Simulation summary

[LAK] hcp osmium, at 7.5 gigapascals: volume = 14 Å³/atom; vs measured: Os (P63/mmc) at ambient pressure: volume = 13.98 Å³/atom (diffraction)
[PET-OMat-S (machine-learned potential)] hexagonal Ag2B3 [P6_3/mmc, #194]: volume = 12 Å³/atom
[CHGNet 0.3.0 (machine-learned potential)] hexagonal GeHf3Ni3Si2 [P-62m, #189], at 12 gigapascals: volume = 14 Å³/atom
[LDA] orthorhombic Fe2NiPt [Pmmm, #47], +3% biaxial strain parallel to (001): volume = 12 Å³/atom
[PBE] Ti3Ag5 [P4/mmm] (remark: doubtful): volume = 18 Å³/atom
[vdW-DF-C09] A7 antimony: volume = 31 Å³/atom; vs measured: volume = 30.14 Å³/atom (diffraction)
[PET-OMAD-S (machine-learned potential)] tetragonal AsNbSi [P4/nmm, #129]: volume = 16 Å³/atom; vs measured: volume = 16.04 Å³/atom (diffraction)
[PBEsol] orthorhombic S5TaV [Cmcm, #63], at 6 gigapascals: volume = 22 Å³/atom
[PBEsol] tetragonal As2Ba3CaO [P4/mmm, #123]: volume = 34 Å³/atom
[GFN1-xTB (tight binding)] trigonal ordered In0.5Ga0.5P [P3m1, #156]: volume = 24 Å³/atom
[BLYP] zinc-blende lead sulfide: volume = 39 Å³/atom; vs measured: PbS (Fm-3m): volume = 25.91 Å³/atom (150 K, diffraction)
[PBE] tetragonal BrCl5K2Os [I4mm, #107]: volume = 28 Å³/atom